Simulation summary

## Mg2CdSn2S5 [I4/mmm]
PET-OMat-S (machine-learned potential) results
second-order elastic constant C44: 13.86 GPa

## HfZr2N3 [P21/m], [100] axis strained uniaxially by +1%
DFT-PBE results
longest Zr–neighbour distance in the first coordination sphere: 2.332 Å
average lateral strain: -0.261 %

## delafossite ScCuO2 [R-3m], under an applied pressure of 1.5 GPa
DFT-r2SCAN results
V/N: 12.7 Å³/atom
observed: ScCuO2 (R-3m) at ambient pressure: volume = 12.75 Å³/atom (diffraction)

## VNbAs2Cl2 [P2/m], +3% biaxial strain in the (010) plane
HSEsol results
computed E_g: 0.00 eV

## ordered Sn0.2Si0.3Ge0.5 [I-4m2], (100) biaxial strain, ε_∥ = +3%, ε_⊥ = 0
GFN1-xTB (tight binding) results
E(ε) − E(0): 20.64 meV/atom
⟨σ_∥⟩ (tension positive): 3.993 GPa

## MnBr2 [C2/m]
DFT (LDA) results
remark: doubtful: it includes the strain energy of another functional's geometry
ΔE_f: -0.79 eV per atom
observed: MnBr2 (P-3m1): formation enthalpy = -92 kcal/mol, or -1.33 eV/atom (298 K, from Mn(s) and liquid Br2, evaluated from literature data)

## ordered MgS0.25Se0.25Te0.5 [Pm], Pm chemical order, 62% hetero-pairs
HSE06@PBE results
computed E_g: 2.95 eV

## SnPbS4 [I-4]
PET-OMAD-S (machine-learned potential) results
bulk elastic modulus: 14 GPa

## BaAg2Se2 [I4/mmm]
PET-OMat-S (machine-learned potential) results
arithmetic mean of the Voigt and Reuss shear moduli: 17.43 GPa
Young's modulus (Voigt–Reuss–Hill average): 46.57 GPa
second-order elastic constant C11: 81.33 GPa
second-order elastic constant C12: 25.24 GPa
second-order elastic constant C13: 33.79 GPa
second-order elastic constant C33: 76.99 GPa

## In7P4As3 [Cm], (001) biaxial strain, ε = -1.2%
DFT-r2SCAN results
computed E_g: 0.70 eV

## MnCo3PbSi3 [R3]
DFT-r2SCAN results
density of states within about 0.2 eV of the Fermi energy: 0.555 states/eV per atom
DOS spin polarization near E_F: -53.25 %
largest single-site spin moment (m_max): 2.400 μB

## zinc blende boron nitride
DFT-PBE results
arithmetic mean of the Voigt and Reuss shear moduli: 382.5 GPa
Young's modulus (Voigt–Reuss–Hill average): 856.0 GPa
second-order elastic constant C11: 782.2 GPa
second-order elastic constant C12: 170.6 GPa
second-order elastic constant C44: 444.2 GPa
observed: shear modulus = 410 GPa (zincblende, ceramic, resonance ultrasound spectroscopy with micromechanics correction), Young's modulus = 850 GPa (cubic, ceramic, 298 K), C11 = 820 GPa (cubic (c-BN)), C12 = 190 GPa (cubic, 298 K), C44 = 480 GPa (cubic)

## Mo5Al3 [I4/mcm]
PET-OMat-S (machine-learned potential) results
arithmetic mean of the Voigt and Reuss shear moduli: 92.42 GPa
Young's modulus (Voigt–Reuss–Hill average): 237.7 GPa
second-order elastic constant C11: 336.9 GPa
second-order elastic constant C12: 112.9 GPa
second-order elastic constant C13: 97.07 GPa
second-order elastic constant C33: 378.5 GPa

## ordered InP0.5As0.5 [P-4m2]
PET-OMAD-S+D3(BJ) (machine-learned potential) results
V/N: 26.0 Å³/atom

## Bi2Al4O9 [Pbam], (001) biaxial strain, ε = +1%
DFT-PBE results
electron band mass: 0.58 m0

## low quartz (silicon(IV) oxide), [0001] axis strained uniaxially by +1%
PBE0@PBE results
computed direct gap E_g,dir: 8.575 eV
observed: unstrained SiO2 (P42/mnm): optical gap = 8.75 eV (single crystal, 290 K, optical absorption threshold)

## HfSi4C5 [P3m1]
DFT-PBE results
ρ: 5.042 g/cm^3
average nearest-neighbor distance: 1.927 Å
a-axis length: 3.172 Å
unit-cell parameter c: 13.26 Å
mean Hf-site bond distance (CN = 4): 2.116 Å

## In2CS [R3m], (0001) biaxial strain, ε = -1%
DFT-PBEsol results
computed E_g: 0.00 eV

## MnP-type nickel monosilicide [Pnma], [001] axis strained uniaxially by -1.2%
DFT (LDA) results
density of states within about 0.2 eV of the Fermi energy: 0.235 states/eV per atom
E(ε) − E(0): 0.763 meV/atom
applied uniaxial stress (σ > 0 for tension): -1.757 GPa

## Hf2Ni3Ge [P63/mmc]
DFT-PBE results
largest single-site spin moment (m_max): 0.000 μB

## W2MoO9 [Cmmm], [010] axis strained uniaxially by -1.2%
PET-OMAD-S (machine-learned potential) results
E(ε) − E(0): 2.357 meV/atom
applied uniaxial stress (σ > 0 for tension): -4.166 GPa

## ordered Hf0.5Zr0.5 [P-6m2], (0001) biaxial strain, ε = -1.5%
DFT-r2SCAN results
V/N: 22.4 Å³/atom

## zinc blende indium monophosphide, [110] axis strained uniaxially by -2.25%
PET-OMat-S (machine-learned potential) results
V/N: 26.2 Å³/atom
observed: unstrained InP (F-43m): volume = 25.03 Å³/atom (diffraction)

## SrCu2O2 [I41/amd]
mBJ results
computed E_g: 2.06 eV
observed: band gap = 3.3 eV (tetragonal, direct)